{"formula": "CsCl-type ScRu", "xc": "PBEsol", "remark": "without LO-TO splitting", "highest-frequency Γ mode without LO–TO splitting [cm-1]": 220}
{"formula": "Ga2AlAs3", "sg": "I-4m2", "xc": "PBEsol", "remark": "without LO-TO splitting", "highest-frequency Γ mode without LO–TO splitting [cm-1]": 372}
{"formula": "CuY", "sg": "Pm-3m", "xc": "PBEsol", "remark": "without LO-TO splitting", "highest-frequency Γ mode without LO–TO splitting [cm-1]": 146}
{"formula": "HfTaN2", "sg": "P-6m2", "xc": "PBEsol", "remark": "without LO-TO splitting", "highest-frequency Γ mode without LO–TO splitting [cm-1]": 659}
{"formula": "TaRhRu2", "sg": "P4/mmm", "xc": "PBEsol", "remark": "without LO-TO splitting", "highest-frequency Γ mode without LO–TO splitting [cm-1]": 218}
{"formula": "AgBiS2", "sg": "R-3m", "xc": "PBEsol", "remark": "without LO-TO splitting", "highest-frequency Γ mode without LO–TO splitting [cm-1]": 251}
{"formula": "ordered Cd0.5Zn0.5S", "sg": "P-4m2", "xc": "PET-OMAD-S (machine-learned potential)", "remark": "without LO-TO splitting", "highest-frequency Γ mode without LO–TO splitting [cm-1]": 312}
{"formula": "α-cristobalite SiO2", "sg": "P4_12_12", "expt.": "highest zone-centre phonon = 1196 cm⁻¹ (powder, infrared spectroscopy)", "xc": "PET-OMAD-S (machine-learned potential)", "remark": "without LO-TO splitting", "highest-frequency Γ mode without LO–TO splitting [cm-1]": 1165}
{"formula": "Ta2RuAl5", "sg": "P4/mmm", "xc": "PBEsol", "remark": "without LO-TO splitting", "highest-frequency Γ mode without LO–TO splitting [cm-1]": 351}
{"formula": "fluorite CdF2", "case": "using the CaF2 cell parameters", "expt.": "unstrained CdF2 (Fm-3m): highest zone-centre phonon = 315 cm⁻¹ (300 K, Raman scattering)", "xc": "PBEsol", "remark": "without LO-TO splitting", "highest-frequency Γ mode without LO–TO splitting [cm-1]": 287}
{"formula": "InAlPSb", "sg": "P3m1", "xc": "PBEsol", "remark": "without LO-TO splitting", "highest-frequency Γ mode without LO–TO splitting [cm-1]": 404}
{"formula": "Ca2PI", "sg": "R-3m", "case": "at 8 GPa", "xc": "PBEsol", "remark": "without LO-TO splitting", "highest-frequency Γ mode without LO–TO splitting [cm-1]": 303}